Calculated properties

Pb3SnTi2O9 (#8), uniaxial strain ε = +1% along [010] / r2SCAN+SOC / V/N: 13.1 A^3/atom
Tl2Y2S3O (Pm), -1% biaxial strain in the (001) plane / GGA-PBE / V/N: 24.9 A^3/atom
Cs2VPbCl6 (#225), lattice fixed to that of Cs2VPbBr6 / GGA-PBEsol / bulk modulus K: 14 GPa
La2FeTiO6 (#123) / GGA-PBEsol / crystallographic density Dx: 6.935 g/cm3 / mean NN distance: 2.061 Å / cell length a: 3.872 Å / lattice parameter c: 7.625 Å / avg. NN distance at the Fe site (6 neighbors): 1.923 Å
NaAgCl2 (#164) / PET-OMat-S (machine-learned potential) / bulk modulus K: 31 GPa
MnVCS (#156), +2.4% biaxial (0001) strain at constant perpendicular cell length / GGA-PBEsol (remark: doubtful) / strain energy Es: 12.90 meV per atom
Mg2GeO4 (P-3m1), +1% biaxial strain in the (0001) plane, other dimensions held / HSE06@PBE / computed VBM–CBM gap: 5.05 eV; vs lab value: Mg2GeO4 (spinel, Fd-3m): optical gap = 5.1 eV (film, spectroscopic ellipsometry)
wurtzite manganese telluride (#186), pressure: 3 GPa / GGA-PBE (remark: doubtful) / density of electronic states g(E) within roughly 0.2 eV on either side of the Fermi level: 0.386 states/eV per atom / spin polarization P close to the Fermi level: -46.31 %
Zn2GeSiN4 (P21), +1.5% biaxial strain in the (001) plane / GGA-PBEsol / computed minimum direct band gap: 2.476 eV
ZrSSe, ultrathin sheet / optB88-vdW / average electron effective mass: 0.44 m0
MgAgP2 (#187), pressure: 6 GPa / DFT-LDA / V/N: 18.3 A^3/atom
AlW2Mo3 (#6) / GGA-PBEsol / V/N: 15.3 A^3/atom
TiTaC2 (#123), lattice fixed to that of VTaC2 / GGA-PBEsol / minimum optical phonon frequency ω_min at the Γ point (imaginary modes negative): 255.1 cm^-1
Zn3Sb2 (Pn-3m) / GGA-PBEsol (remark: doubtful) / density of electronic states g(E) within roughly 0.2 eV on either side of the Fermi level: 0.208 states/eV per atom
PdInSn2 (#164), (10-10) biaxial strain, ε = -1.2% / PET-OMat-S (machine-learned potential) / strain energy Es: 1.349 meV per atom / average in-plane stress (tensile positive): -0.764 GPa
Cs2HgCl4 (cesium tetrachloromercurate) (#4), (010) biaxial strain, ε = -0.8% / DFT-LDA / computed VBM–CBM gap: 2.77 eV
YScGaN3 (I4mm), on the lattice of YScInN3 / MACE-MPA-0 (machine-learned potential) / minimum optical phonon frequency ω_min at the Γ point (imaginary modes negative): -243.2 cm^-1
TaMoS4 (#12), uniaxial strain ε = +1.5% along [010] / PBE+D3(BJ) / strain energy Es: 2.227 meV per atom / uniaxial tensile stress (negative in compression): 2.784 GPa
KLaZr2O6 (#38) / GGA-PBEsol / V/N: 14.0 A^3/atom
Mn3Co2Ni (#123), +1.6% biaxial (001) strain at constant perpendicular cell length / GGA-PBE / magnetization M: 2.16 μ_B/atom
La2O3 (lanthana) (#164), (10-10) biaxial strain, ε = +2.4% / GGA-PBE / minimum optical phonon frequency ω_min at the Γ point (imaginary modes negative): 101.5 cm^-1
MgZn5O6 (P3m1), +1.6% biaxial strain in the (10-10) plane / vdW-DF (remark: doubtful: the differences between the cells may be largely numerical noise or rounding) / reciprocal of the direction-averaged inverse hole effective mass: 0.726 m0
ordered CuIn0.5Ga0.5O2 (#164) / PBE0 / computed VBM–CBM gap: 2.01 eV
LiCoPO4 (lithium cobalt phosphate) (#82) / MS2 / largest local magnetic moment (spin contribution): 2.677 μB; vs lab value: LiCoPO4 (olivine, Pnma): ordered moment = 3.35 μB (for Co)